| formula | symmetry | theory | result | observed |
|---|---|---|---|---|
| lanthanum zirconium sulfide (La2ZrS5) | #62 | r2SCANh | a-axis length 11.594 angstrom; unit-cell parameter b 8.213 angstrom; lattice parameter c 7.440 angstrom | a = 11.478, b = 8.201, c = 7.38 Å (100 K, diffraction, on the paper's own axes) |
| rhombohedral S | - | DFT-r2SCAN | a-axis length 10.912 angstrom; lattice parameter c 4.440 angstrom | a = 10.818, c = 4.28 Å (rhombohedral S6, hexagonal axes) |
| chalcopyrite AlCuTe2 | - | revPBE+D3 | a-axis length 5.969 angstrom; lattice parameter c 11.865 angstrom | a = 5.976, c = 11.8 Å (chalcopyrite, 298 K) |
| Pt5Se4 | P21/c | rev-vdW-DF2 | a-axis length 6.645 angstrom; unit-cell parameter b 4.655 angstrom; lattice parameter c 11.234 angstrom; angle β between lattice vectors a and c 101.42 ° | a = 6.577, b = 4.61, c = 11.122 Å (X-ray diffraction, on the paper's own axes) |
| 1T-TiS2 | - | DFT (LDA) | a-axis length 3.316 angstrom; lattice parameter c 5.436 angstrom | a = 3.411 Å (powder X-ray diffraction) |
| Ba4Ge3S9Cl2 | #173 | r2SCAN0 | a-axis length 9.874 angstrom; lattice parameter c 12.141 angstrom | a = 9.82, c = 12.054 Å (hexagonal) |
| L21 AlTiCo2 | - | DFT-PBE | a-axis length 5.832 angstrom | a = 5.85 Å (powder X-ray diffraction) |
| TbVO4 | I41/amd | r2SCAN+rVV10 | a-axis length 7.130 angstrom; lattice parameter c 6.281 angstrom | a = 7.15, c = 6.31 Å (diffraction) |